First-principles data

Formula	Space group	System	Method	Remark	Result	measured
SrCuSeF	P4/nmm, no. 129	(001) biaxial strain, ε = -1.5%	CHGNet 0.3.0 (machine-learned potential)	-	V/N 19 Å³ per atom	unstrained SrCuSeF (P4/nmm): volume 18.25 Å³/atom (diffraction)
RaMnSeO6	P312, no. 149	6 GPa	r2SCAN meta-GGA	-	a 4.891 Å; c-axis length 5.853 Å; ρ 6.244 g/cc; avg. NN distance r_NN 1.903 Å	-
KMgBiI6	P312, no. 149	-	GGA-PBEsol	without LO-TO splitting	maximum zone-center phonon frequency (no LO-TO splitting) 210 cm^-1	-
URh2Si2	I4/mmm, no. 139	(110) in-plane biaxial strain of +3.6%, no out-of-plane cell relaxation	HSE06 hybrid DFT	-	density of states within about 0.4 eV of the Fermi energy 0.307 states/eV per atom; max. atomic spin moment m_s 2.287 μ_B	unstrained URh2Si2 (ThCr2Si2 type, I4/mmm): ordered moment 2 μB (for U)